DFT results

AM05 run on Fe3Al (Fm-3m) finished: elastic stiffness c33 = 248 GPa, elastic stiffness c44 = 161 GPa, elastic stiffness c66 = 161 GPa [experiment: C44 = 138 GPa (sound velocities)]
optB88-vdW run on K2Zn(CN)4 (Fd-3m) finished: elastic stiffness c33 = 26.9 GPa, elastic stiffness c44 = 2.7 GPa, elastic stiffness c66 = 2.7 GPa
PBE0 run on beryllium silicate (R-3) finished: elastic stiffness c33 = 403 GPa, elastic stiffness c44 = 92.0 GPa, elastic stiffness c66 = 97.2 GPa [experiment: C33 = 391 GPa, C44 = 91.4 GPa]
HSEsol run on MgCu2-type GdAl2 finished: elastic stiffness c33 = 185 GPa, elastic stiffness c44 = 65.9 GPa, elastic stiffness c66 = 65.9 GPa [experiment: C44 = 64.61 GPa (4 K, measured elastic constants)]
BEEF-vdW run on AlB2-type ScB2 (P6/mmm) finished: elastic stiffness c33 = 374 GPa, elastic stiffness c44 = 188 GPa, elastic stiffness c66 = 225 GPa
BEEF-vdW run on kagome-staircase nickel orthovanadate finished: elastic stiffness c33 = 202 GPa, elastic stiffness c44 = 57.4 GPa, elastic stiffness c66 = 55.9 GPa
HSE06+D3 run on bcc tantalum finished: elastic stiffness c33 = 308 GPa, elastic stiffness c44 = 93.8 GPa, elastic stiffness c66 = 93.8 GPa [experiment: C44 = 82 GPa (bcc)]
optB86b-vdW run on niobium nitride (Fm-3m) finished: elastic stiffness c33 = 710 GPa, elastic stiffness c44 = 73.6 GPa, elastic stiffness c66 = 73.6 GPa [experiment: C44 = 117 GPa (295 K, neutron scattering)]